formula  symmetry  case  method  remark  result  experiment
ordered In0.875Al0.125N  #8  -  MACE-MPA-0+D3(BJ) (machine-learned potential)  without LO-TO splitting  highest optical phonon frequency at Γ 614 cm^-1  -
ZrTaC2  P4/mmm  -  PET-OMAD-S (machine-learned potential)  without LO-TO splitting  highest optical phonon frequency at Γ 636 cm^-1  -
NaCO2  #14  +1% uniaxial strain parallel to [010]  WC  doubtful  directional harmonic mean hole mass ⟨1/mh*⟩⁻¹ 5.715 mₑ  -
TiSiO4  #186  -0.5% equibiaxial strain in (0001)  HSE06  -  theoretical electronic band gap 5.80 eV  -
MoRu3  #187  -  revPBE  -  electronic DOS in a window of about ±0.2 eV centered on the Fermi energy 0.982 states/eV per atom; ⟨vF⟩ 4.650 10⁵ m/s  -
TiWSn6  #12  -  PBE  -  Sn-site bond length averaged over the 12 nearest neighbours 3.225 Å  -
HfNBr  -  ultrathin sheet  PBE  -  mean in-plane stiffness (2D Young's modulus) 133.2 N/m  -
SrTiO3  #160  -  WC  -  average electron effective mass 0.80 mₑ  SrTiO3 (Pm-3m): electron mass = 1.5 mₑ (a cyclotron mass, at a low temperature, by quantum oscillations, on electron-doped single crystals)